According to GGA-PBEsol, Ag incorporated on the Ru sublattice (Ag_Ru) in Heusler TiAlRu2 (Fm-3m) (site fraction 1/16) (remark: doubtful: the average over energy may be far from the value at the Fermi level itself, and can even change the other way) has a density of electronic states g(E) within roughly 0.4 eV on either side of the Fermi level of 0.554 states/eV per atom.

At the GGA-PBE level, a neutral Pt vacancy in FePt2Hg (P4/mmm) (32-atom cell) shows a density of electronic states g(E) within roughly 0.4 eV on either side of the Fermi level of 0.642 states/eV per atom, a spin polarisation in the vicinity of the Fermi level of -47.23 %, a total magnetic moment per cell of 28.53 μ_B and a maximum spin magnetic moment on a single atom of 3.150 μ_B.

At the GGA-PBEsol level, the (101) facet of TlGaTe2 (I4/mcm) (5.3 Å thick film) shows a specific surface energy of 0.19 J/m2.

According to SevenNet-l3i5 (machine-learned potential), a sheet of Sn4S4TeSe3 (remark: doubtful: the cell and its end members may not have kept one structure) has an alloy formation energy referenced to the corresponding SnSSe and SnSTe sheets of 2.336 meV atom⁻¹.

At the PBE+D4 level, the (0001) facet of covellite CuS (P63/mmc) (13.5 Å thick film) shows a theoretical bandgap energy of 0.00 eV.

According to GGA-PBE, CdMg2Zn2O5 (Cm) has an electron band mass of 0.22 mₑ.

At the GGA-PBE level, the (111) surface of CeSn3 (Pm-3m) (8.2 Å film) shows a theoretical bandgap energy of 0.00 eV. Experiment gives bulk CeSn3 (Pm-3m) a band gap of 0 eV (a metal, no gap).

According to MACE-MPA-0 (machine-learned potential), TiGeAs2O (P21) (remark: doubtful: it relaxed to a cell whose proportions differ from the given one's by over 8%) has an isotropic shear modulus μ (Hill approximation) of 11.53 GPa, an aggregate Young's modulus Y (VRH) of 29.21 GPa, a highest phonon frequency at q = 0 for the cell used in the calculation of 685.6 cm⁻¹, an enthalpy of mixing ΔH_mix from the Cmc21 end members Ge2As2O and Ti2As2O of 57.96 meV atom⁻¹, a Poisson's ratio (Voigt–Reuss–Hill average) of 0.267 and a polycrystalline P-wave velocity of 2.948 km s⁻¹.

According to GGA-PBEsol, the (100) surface of MgCd4Se2Te3 (I-4m2) (9.0 Å film) has an ionization potential (IP) of 5.36 eV.

According to GGA-PBEsol, the (010) facet of ordered Sc0.75Al0.25N (C2/m) (6.2 Å thick film) has a conduction band minimum below the vacuum level of 2.56 eV.

At the GGA-PBE level, the (11-20) facet of LiNiSSe (P3m1) (5.2 Å thick film) shows a theoretical bandgap energy of 0.00 eV.

At the GGA-PBE level, the (100) facet of TaV (Cmmm) (8.0 Å thick film) shows an average nearest-neighbor distance of 2.606 angstrom, a distance between the top and bottom atomic planes of the slab of 6.193 angstrom and a min. internuclear distance of 2.536 angstrom.

At the r²SCAN level, a sheet of BiOBr shows a unit-cell parameter a of 3.915 angstrom, an average nearest-neighbor distance of 2.614 angstrom, a thickness between the outermost atoms of 5.699 angstrom and a mean interatomic distance between bismuth and its 4 nearest neighbouring atoms of 2.323 angstrom.

At the GGA-PBEsol level, the (001) facet of MnP-type IrSi (Pnma) (6.3 Å thick film) shows a density of electronic states g(E) within roughly 0.2 eV on either side of the Fermi level of 0.474 states/eV per atom.

At the r²SCAN level, ordered CdSe0.75Te0.25 (Pmm2) shows a highest phonon frequency at q = 0 for the cell used in the calculation of 184.2 cm⁻¹.

According to r²SCAN, Zr incorporated on the Ti sublattice (Zr_Ti) (site 3 of 3) in VTi3Si4 (Pmmm) (site fraction 1/12) (remark: doubtful: it includes the strain energy of another functional's geometry) has a substitution energy of 0.29 eV.